Calculated properties

WMnRu2 in Fm-3m, hafnium atom occupying a tungsten lattice site, substituted fraction x = 1/8 by DFT-r2SCAN (remark: doubtful: it includes the strain energy of another functional's geometry) => energy of substitution -1.51 eV
IrNi(0 0 1) slab in I41/amd, film 11.2 angstroms in thickness by WC (remark: doubtful: it includes the strain energy of another functional's geometry) => surface energy 3.23 J m⁻²
CuBiO3(1 0 0) slab in Pnma, film 6.6 angstroms in thickness by HISS (remark: doubtful) => theoretical minimum direct band gap 0.620 eV
Si8Ge3Sn5 in P1, lead atom occupying a tin lattice site (next to 1 Ge and 3 Si), substituted fraction x = 1/10 by DFT-HSE06 => energy of substitution 0.61 eV
SbAsSSe2 in Cm by PBE0 => theoretical VBM–CBM gap 1.32 eV
GaB2P3 in P3m1, neutral B vacancy (site 2 of 4), 48-atom cell by DFT-r2SCAN => mean radial displacement of the defect's first coordination shell (positive outward) 0.068 Å, largest host-atom relaxation distance 0.111 Å
FrZnI3 in Cmc21 by HSEsol => theoretical VBM–CBM gap 4.04 eV
Nb2Mo3Si10(0 1 0) slab in Fmmm, film 8.0 angstroms in thickness by optB88-vdW => electronic density of states near the Fermi level (within about 0.2 eV) 0.471 states/eV per atom
SrTl2O2 in R-3m, 2D sheet, 1 monolayer by vdW-DF3-opt2 => VBM depth below vacuum 5.33 eV
AgInSe2 in Pna21, (010) surface, 4.3 Å film by DFT-PBEsol => theoretical minimum direct band gap 1.750 eV [expt.: bulk AgInSe2 (I-42d): band gap = 1.2 eV]
barium ruthenate in Imma by SevenNet-0 (machine-learned potential) => mean atomic volume 13.5 A^3/atom [expt.: BaRuO3 (R-3m): volume = 13.78 Å³/atom (diffraction)]
Rb4GaI5(1 0 0) slab in I4, film 5.6 angstroms in thickness by PET-OMat-S (machine-learned potential) => surface energy 0.09 J m⁻²
V3RuRh4 in Amm2, neutral ruthenium vacancy, 32-atom supercell, referenced to the pure elements by DFT-r2SCAN (remark: doubtful: the cells may be in different spin or electronic states, so their differences needn't come from the stated change) => ΔEf 1.74 eV
V4CrCo(1 1 0) slab in P4/mmm, film 6.1 angstroms in thickness by DFT-PBEsol => surface energy 3.00 J m⁻²
MnFeAs(1 1 0) slab in F-43m, film 5.7 angstroms in thickness by DFT-PBEsol (remark: doubtful) => work function Φ 4.52 eV
Sc2ZrTaNi8Ga4 in Imm2 by PET-OMat-S (machine-learned potential) => G_VRH 61.28 GPa, Hill Young's modulus EH 160.9 GPa, maximum zone-centre phonon frequency ω_max of the modelled cell 271.6 cm-1, mixing energy relative to ScZrNi4Ga2 and ScTaNi4Ga2 in the P-6m2 structure 0.587 meV atom⁻¹, Poisson's ratio (Voigt–Reuss–Hill average) 0.313, polycrystalline longitudinal sound velocity 5.296 km s⁻¹
LiTaO2(11-20) slab in P63/mmc, film 5.8 angstroms in thickness by DFT-r2SCAN => surface energy 2.38 J m⁻²
Ba3AlN3 in P63/m, indium atom occupying an aluminum lattice site, substituted fraction x = 1/6 by DFT-HSE06 => theoretical maximum bandgap in the neighbourhood of the Fermi energy 1.111 eV, theoretical highest occupied to lowest unoccupied eigenvalue gap 1.111 eV
LiMgFeO3 in C2, neutral iron vacancy, 36-atom supercell, referenced to the pure elements by DFT-HSE06 (remark: doubtful: it includes the strain energy of another functional's geometry) => ΔEf 6.66 eV
Mg4Al2Ta2SeN7 in P1, dopants on mutually distant sites by DFT-r2SCAN => unit cell dimension a 8.071 Å, lattice parameter b 7.990 Å, cell length c 8.719 Å, d_min(Se–Se) 5.339 Å
BaAuSbSe3(0 1 0) slab in P21/m, film 6.1 angstroms in thickness by DFT-r2SCAN => VBM depth below vacuum 4.81 eV
TaV3O10 in P-4m2, N substituting for O (next to 1 V), 10% N by HSE06+D3(BJ) => theoretical highest occupied to lowest unoccupied eigenvalue gap 1.173 eV, net magnetic moment of the simulation cell (spin only) 1 μB, maximum spin magnetic moment on a single atom 0.626 μB
Ba2In2O5 in C2/m, (001) surface, 5.9 Å film by optB86b-vdW => electron affinity (EA) 3.89 eV
HfNb2Ga2(1 0 0) slab in P4/mbm, film 14.0 angstroms in thickness by vdW-DF-C09 => work function Φ 3.74 eV
AgAuTa2S6 in C2/m by OFR2 (remark: doubtful: it includes the strain energy of another functional's geometry) => mixing energy relative to AgTaS3 and AuTaS3 in the Cmcm structure -3.815 meV atom⁻¹
BaPt4Si4(0 0 1) slab in I4/m, film 6.9 angstroms in thickness by optB88-vdW => electronic density of states near the Fermi level (within about 0.2 eV) 0.431 states/eV per atom
Mo2VSe6 in Cm by r2SCAN+rVV10 => electronic density of states near the Fermi level (within about 0.4 eV) 0.242 states/eV per atom, spin polarization near the Fermi level -23.53 %, maximum spin magnetic moment on a single atom 0.817 μB
Co2AgS4 in I41/amd by DFT-r2SCAN => electronic density of states near the Fermi level (within about 0.4 eV) 0.495 states/eV per atom
Cd3ZnTe4 in Pmc21, neutral tellurium vacancy (site 4 of 4), 32-atom supercell, referenced to the pure elements by PET-OMAD-S (machine-learned potential) => ΔEf 2.64 eV
MoIr4Cu3Al4 in C2 by vdW-DF (remark: doubtful: it includes the strain energy of another functional's geometry) => heat of formation -0.29 eV atom⁻¹
FeCo2Ni2(10-11) slab in R-3m, film 4.2 angstroms in thickness by DFT-r2SCAN => surface energy 2.52 J m⁻²
Zr3PdHg4 in I4/mmm by rSCAN => electronic density of states near the Fermi level (within about 0.4 eV) 0.876 states/eV per atom